Calculated properties

K6SO5 [P31m]; SevenNet-l3i5 (machine-learned potential); Γ-point frequency of the computational cell's topmost phonon branch: 818.8 cm-1
C [Fd-3m]; revPBE; VRH shear modulus G: 519.5 GPa; VRH-averaged elastic modulus E: 1114 GPa; single-crystal elastic constant C11: 1056 GPa; single-crystal elastic constant C12: 123.4 GPa; single-crystal elastic constant C44: 558.4 GPa; ν_VRH: 0.072; vs observed: shear modulus 534.3 GPa (diamond, Brillouin scattering), Young's modulus 1000 GPa (diamond), C11 1076 GPa (diamond, single crystal, 293 K, ultrasonic), C12 124 GPa (single crystal, 300 K), C44 575.2 GPa (diamond, single crystal, GHz-ultrasonic interferometry), Poisson's ratio 0.0691 (single crystal)
ordered Cd0.5Hg0.5Te [R3m]; Stillinger-Weber (force field); mean atomic volume: 34 Å^3/atom
sudburyite (PdSb) [P6_3/mmc], (11-20)-oriented surface, thickness t = 6.1 Å; revPBE (remark: doubtful); electronic density of states near the Fermi level (within about 0.2 eV): 0.658 states/eV per atom
InGa2P3 [Cmc21]; r2SCAN meta-GGA; heat of formation: -0.4 eV atom⁻¹
ordered CdS0.75Te0.25(11-20) surface [R-3m], thickness t = 3.9 Å; GGA-PBEsol; electron affinity χ: 4.2 eV
Fe2Co6PdPtNi6 [I-42m]; GGA-PBE (remark: doubtful: it includes the strain energy of another functional's geometry); heat of formation: 0.0 eV atom⁻¹
Hf2Zr4TiNbO16 [Imm2]; WC (remark: doubtful); electronic density of states near the Fermi level (within about 0.4 eV): 0.210 states/eV per atom; spin polarisation near the Fermi level: 56.95 %
Cd2SeS [P-4m2], neutral Se vacancy, 32-atom cell; HSE06@PBE; calculated widest band gap in the vicinity of the Fermi level: 2.382 eV; calculated highest occupied to lowest unoccupied eigenvalue gap: 2.382 eV
hcp Tc(10-10) surface, thickness t = 14.1 Å; rev-vdW-DF2 (remark: doubtful: it includes the strain energy of another functional's geometry); surface energy σ: 2.9 J/m²
wurtzite AlN [P63mc]; HSE06@PBE; calculated widest band gap in the vicinity of the Fermi level: 5.392 eV; calculated highest occupied to lowest unoccupied eigenvalue gap: 5.392 eV; vs observed: band gap 6.2 eV (wurtzite, 300 K, direct)
In3Ga2AlN6 [Cm], V_Ga⁰ defect (site 2 of 2), 36-atom supercell, referenced to the pure elements; SevenNet-l3i5 (machine-learned potential); energy of formation: 7.0 eV